According to HISS, a sheet of AgNCO (space group No. 11) (3-layer-thick film) has a theoretical E_g of 4.69 eV.
At the optPBE-vdW level, Al2BN3 (space group Amm2) shows a theoretical E_g of 2.60 eV.
According to HSE, ScHfAg (space group Pnma) has a theoretical E_g of 0.00 eV.
According to evGW0@PBEsol, Li2SnF6 (lithium hexafluorostannate) (space group No. 150) has a theoretical E_g of 10.45 eV.
At the GGA-PBEsol level, a (100) film of NbPt (roughly 9 angstroms thick) shows a theoretical E_g of 0.00 eV.
At the HSE level, the YNiGe3(100) surface (space group No. 65) (6.1 Å thick) shows a theoretical E_g of 0.00 eV. In experiments on bulk YNiGe3 (Cmmm), the band gap is 0 eV (a metal, no gap).
At the HSE12 level, the ordered InP0.75As0.25(11-20) surface (space group No. 160) (10.5 Å thick) shows a theoretical E_g of 1.85 eV.
According to optB88-vdW, ordered ZrSe0.5S0.5 (space group No. 7) (remark: doubtful: the gap is so narrow that the bands may be crossed or inverted) has a theoretical E_g of 0.02 eV.
According to r²SCAN, the (11-20) surface of Mg4IrPdIn2 (space group P-6m2) (6.9 Å film) has a theoretical E_g of 0.00 eV.
At the HSE level, the (100) surface of Au4Al (space group I4/m) (10.8 Å film) shows a theoretical E_g of 0.00 eV. In the lab, bulk Au4Al (P213) shows a band gap of 0 eV (a metal, no gap).
According to HSE, the CaScTiPt2(100) surface (space group No. 119) (8.7 Å thick) has a theoretical E_g of 0.00 eV.
According to r²SCAN+rVV10, the CsNaMgO2(001) surface (space group No. 15) (9.7 Å thick) has a theoretical E_g of 1.96 eV.